compound & symmetry & case & method & mean atomic volume [Å3/atom] & measured \\
\hline
Al2 Li1 & Fm$\bar{3}$m & - & HSE06 & 17.5 & - \\
Nb5Mo & P4/mmm & - & MACE-MPA-0 (machine-learned potential) & 17.8 & - \\
Al1 Cu3 Pt4 & I4/mmm & -2% (001) biaxial strain & MACE-MPA-0 (machine-learned potential) & 13.8 & - \\
Cs1 H1 Se1 & P2$_{1}$/m & - & r2SCAN & 34.3 & - \\
C$_{7}$H$_{7}$Cl$_{2}$CuN$_{7}$ & P$\bar{1}$ & external pressure of 3 GPa & r²SCAN+D3(BJ) & 10.1 & C7H7Cl2CuN7 (P-1) at ambient pressure: volume = 12.40 Å³/atom (173 K, diffraction) \\
As1 P3 S8 Se8 Tl4 & C2 & - & PET-OMat-S (machine-learned potential) & 29.8 & - \\
Ga2 Se3 & P6$_{1}$ & - & PET-OMat-S (machine-learned potential) & 26.4 & Ga2 Se3 (Cc): volume = 24.56 Å³/atom (diffraction) \\
N1 O2 Sr1 Ta1 & Pmc2$_{1}$ & -2% [010] uniaxial strain & HSE06 & 13.1 & - \\
Al1 Ni1 Ti6 & Pm$\bar{3}$ & -0.5% (001) biaxial strain & r2SCAN & 15.6 & - \\
Al2 Ga2 In1 Sb5 & Cm & ordered, space group Imm2 & HSE06 & 30.2 & - \\
Cd4 O8 Si1 Sn1 & P2/m & external pressure of 6 GPa & LAK & 11.8 & - \\
Ge1 Sn1 & P6$_{3}$mc & - & LDA & 27.2 & - \\
Hf1 Se3 Zn1 & R$\bar{3}$ & external pressure of 6 GPa & PBEsol & 20.7 & - \\
Al1 O4 W1 & Pmmm & - & PBEsol & 10.2 & Al1 O4 W1 (C2/m): volume = 9.78 Å³/atom (diffraction) \\
O2 Pt1 & Pa$\bar{3}$ & +2.4% (111) biaxial strain & MACE-MPA-0 (machine-learned potential) & 10.7 & - \\
Ga3 Rh4 Zr1 & R$\bar{3}$m & -1% (0001) biaxial strain & PET-MAD-S 1.6 (machine-learned potential) & 14.5 & - \\